When ordered BiAsSe₁.₅Te₁.₅ [Pm] is calculated with r²SCAN+rVV10 (remark: doubtful: it includes the strain energy of another functional's geometry), the heat of formation is -0.15 eV atom⁻¹.
In experiments on bulk NbO (NaCl type, Pm-3m), the band gap is 0 eV (a metal, no gap). We ran GGA-PBEsol on the (110) surface of NbO [Pm-3m] (10.9 Å film) and found that its calculated VBM–CBM gap is 0.00 eV.
We ran WC on the ordered CuIn₀.₅Al₀.₅O₂ (010) surface [C2/m] (6.2 Å film) (remark: doubtful: it includes the strain energy of another functional's geometry) and found that its surface energy σ is 1.08 J/m2.
When ordered Ga₀.₅Al₀.₅As₀.₇₅P₀.₂₅ [Pm] is calculated with WC, the atomic volume is 22.6 Å3/atom.
When Ag₃Li [I4/mmm] is calculated with LDA, the atomic volume is 15.3 Å3/atom.
Experiment gives Fe (δ, Im-3m) a mean surface energy of 2.08 J/m² (solid at melting point). When the (001) surface of bcc Fe [Im-3m] (21.3 Å film) is calculated with PBE+rVV10L (remark: doubtful: it includes the strain energy of another functional's geometry), the surface energy σ is 2.98 J/m2.
We ran PBE+D3(BJ) on an isolated sheet of InSbSeTe₂ [R3m] (2 layers) and found that its cleaving energy is 0.48 J/m2.
We ran PBE+D3(BJ) on ordered SnS₀.₅Se₁.₅ [C2/m] and found that its calculated VBM–CBM gap is 0.49 eV.
When SnPbO₂Cl₂ [Pc] is calculated with rev-vdW-DF2, the conduction-band effective mass is 0.87 m_0.
When an isolated sheet of 2H-TaS₂ (4 layers) is calculated with rev-vdW-DF2, the cleaving energy is 0.44 J/m2.
We ran r²SCAN+rVV10 on a neutral vacancy on the aluminum sublattice (site 1 of 2) in ordered Ga₀.₅Al₁.₅O₃ [R-3] (40-atom cell, from the pure elements) (remark: doubtful: it includes the strain energy of another functional's geometry) and found that its defect formation enthalpy ΔH_f is 13.45 eV.
When ordered In₀.₅Al₀.₅P [P3m1] is calculated with GGA-PBE, the directionally averaged hole effective mass (harmonic mean) is 0.292 m_0.
We ran r²SCAN on the (110) surface of zinc-blende SiGe [F-43m] (4.0 Å film, hydrogen-capped) and found that its surface energy referenced to the bulk and molecular H₂ is 0.224 J/m2.
We ran MACE-MPA-0 (machine-learned potential) on GaB3Sb4 [P-43m] and found that its empirically estimated Vickers hardness is 5.708 GPa, its speed of sound (longitudinal, polycrystalline) is 4.861 km/s, its speed of sound (shear waves, polycrystal) is 2.536 km/s and its Debye temperature (elastic) is 307.1 K.
Measurements on Na3BN2 (P21/c) find a = 5.724, b = 7.944, c = 7.893 Å (X-ray powder diffraction, on the paper's own axes). When Na₃BN₂ [P2₁/c] is calculated with r²SCAN, the unit cell dimension a is 5.673 Å, the cell length b is 7.873 Å and the lattice constant c is 7.807 Å.
We ran GGA-PBE on Ga3InN4 [Cm] and found that its atomic volume is 12.8 Å3/atom.